Simulation summary

Compound & Symmetry & System & Method & Remark & Result & experiment \\
\hline
YF3 & Pm-3m, No. 221 & - & GGA-PBEsol & - & mean electronic relative permittivity 1.984; long-wavelength refractive index (mean over directions) 1.409; birefringence (extraordinary less ordinary index) 0.000 & YF3 (Pnma): electronic permittivity 2.289 (along a, 295 K, polarized infrared reflectance), refractive index 1.46 (at 2500 nm) \\
Sb2SeTe2 & R-3m, No. 166 & 2D sheet, 2-layer & DFT-LDA & - & ionization energy 5.4 eV & - \\
L12 Pd3Fe (111) surface & - & 11.2 Å thin film & GGA-PBE & - & surface energy 1.4 J/m2 & - \\
LaFeSi (100) surface & P4/nmm, No. 129 & 6.1 Å thin film & r²SCAN+rVV10 & doubtful: it includes the strain energy of another functional's geometry & surface energy 1.3 J/m2 & - \\